First-principles data

Q: What does r²SCAN give for Li2Cd2Ag (P4/m) (1 + 1 superlattice) (remark: doubtful)?
A: The mean distance to the nearest neighbour is 2.845 Å, the lattice constant a is 6.846 Å and the mean distance from Li to its 12 nearest neighbours is 2.928 Å.

Task: estimate the r²SCAN result for Ba2Mg4CoPt (Amm2) (SL with (m, n) = (1, 1)).
Answer: magnetic moment 0.19 μB per atom

Task: estimate the GGA-PBEsol result for MnCoFe6Pd2Ni2 (Pm) (SL with (m, n) = (2, 2)) (remark: doubtful).
Answer: magnetic moment 1.32 μB per atom

Q: What does r²SCAN give for Pt10SnPb (Pmma) (SL with (m, n) = (2, 2))?
A: The density of states within about 0.4 eV of the Fermi level is 0.796 states/eV per atom.

Q: What does HSE give for InSnCu2 (P-3m1) (SL with (m, n) = (4, 4))?
A: The formation energy is 0.00 eV per atom.

Task: estimate the SevenNet-0 (machine-learned potential) result for Pd2AlCu (P4/mmm) (SL with (m, n) = (1, 1)).
Answer: formation energy -0.61 eV per atom

Q: What does GGA-PBEsol give for V2Ru3Ir3 (R-3m) (SL with (m, n) = (1, 1))?
A: The volume is 13.4 Å³ per atom.

Task: estimate the r2SCAN-L result for CuCNS (P63mc).
Answer: electron effective mass 0.83 electron masses

Q: What does PET-OMat-S (machine-learned potential) give for Ag2AlGaS4 (P3m1) (SL with (m, n) = (2, 2))?
A: The volume is 19.1 Å³ per atom.

Task: estimate the MACE-MPA-0 (machine-learned potential) result for YSi3 (Cmcm).
Answer: volume 19.0 Å³ per atom

Task: estimate the r²SCAN result for Fe3Pd2Pt2Ni (P4/nmm) (SL with (m, n) = (2, 2)).
Answer: formation energy -0.22 eV per atom

Q: What does GGA-PBEsol give for LaYTa2O8 (P2) (SL with (m, n) = (1, 1))?
A: The hole mass (harmonic mean over directions) is 2.056 m_e.

Task: estimate the r²SCAN result for LaLuV2O8 (P2/c) (SL with (m, n) = (2, 2)).
Answer: volume 14.0 Å³ per atom

Task: estimate the r²SCAN result for CdCN2 (R-3m) (remark: doubtful).
Answer: hole mass (harmonic mean over directions) 0.844 m_e

Task: estimate the PET-OMat-S (machine-learned potential) result for Ca2MgGa7 (P-4m2).
Answer: formation energy -0.37 eV per atom

Task: estimate the DFT-LDA result for SnPbO2 (Pmn2_1) (SL with (m, n) = (2, 2)).
Answer: hole mass (harmonic mean over directions) 1.099 m_e

Q: What does GGA-PBEsol give for cubic perovskite NaNbO3?
A: The volume is 12.3 Å³ per atom.
Measurements on it find a volume of 12.24 Å³/atom (diffraction).

Task: estimate the r²SCAN result for ZrRu2Ge2 (I4/mmm).
Answer: density of states within about 0.4 eV of the Fermi level 0.419 states/eV per atom

Task: estimate the DFT-LDA result for Fe2CoNi4W (P4/mmm) (SL with (m, n) = (2, 2)).
Answer: calculated band gap 0.00 eV

Task: estimate the optB88-vdW result for TiPdGe (Pnma).
Answer: calculated band gap 0.00 eV

Task: estimate the M11-L result for B2 RhAl (Pm-3m).
Answer: density of states within about 0.4 eV of the Fermi level 0.434 states/eV per atom

Task: estimate the r2SCAN+D3(BJ) result for GeSe2 (I-42d).
Answer: calculated band gap 1.97 eV
When GeSe2 (amorphous) is measured, the optical gap is 2.18 eV (298 K, Tauc gap).

Q: What does PET-OMat-S (machine-learned potential) give for NbMoCN (P-6m2) (4 + 4 superlattice)?
A: The shear modulus (Hill average) is 196.1 GPa, the Young's modulus (Hill average) is 488.0 GPa, the Poisson's ratio (Hill average) is 0.244, the longitudinal speed of sound in a polycrystal is 8.397 km/s, the transverse speed of sound in a polycrystal is 4.883 km/s and the elastic Debye temperature is 728.6 K.

Task: estimate the r²SCAN result for YbPdSb (F-43m).
Answer: density 9.382 g/cm³, mean distance to the nearest neighbour 2.846 Å, lattice constant a 6.574 Å and mean distance from Pd to its 8 nearest neighbours 2.846 Å
Measurements on it find a = 6.471 Å (diffraction).